Compound; Symmetry; System; Theory; Remark; Maximum zone-center phonon frequency (no LO-TO splitting) [cm^-1]; experiment
tetragonal Al₂GeTe; I4̄2d, #122; shear strain of +1.5% between the [100] and [001] directions; r²SCAN; without LO-TO splitting; 387; -
CsAuF6; R-3; -; r²SCAN; without LO-TO splitting; 623; highest zone-centre phonon = 640 cm⁻¹ (powder, infrared absorption)
orthorhombic dicobalt nitride; Pnnm, #58; -; r²SCAN; without LO-TO splitting; 614; -
Ni2AgZn; P4/mmm; at 6 GPa; HSE06; without LO-TO splitting; 253; -
MgAs2; I4122; +3.6% shear strain between [110] and [001]; r²SCAN; without LO-TO splitting; 294; -
tetragonal C₅GeSi₄; I4̄, #82; -; PET-OMAD-S+D3(BJ) (machine-learned potential); without LO-TO splitting; 856; -
trigonal AuIn₂Ni; P3̄m1, #164; -; PBEsol; without LO-TO splitting; 226; -
Al2Te5; Cmc21; +2% biaxial strain in the (001) plane, other dimensions held; HSE06+D3; without LO-TO splitting; 390; -
rhombohedral CoGeLa₂; R3m, #160; -; PBEsol; without LO-TO splitting; 241; -
trigonal Ca₂CoO₃; P3̄m1, #164; -; PBEsol; without LO-TO splitting; 510; -
tetragonal BiF₅ORb₂; I4mm, #107; -; PBEsol; without LO-TO splitting; 671; -
cubic HNTi; F4̄3m, #216; -; r²SCAN; "doubtful: the cell's symmetry or starting geometry may have kept it from a lower structure; without LO-TO splitting"; 1132; -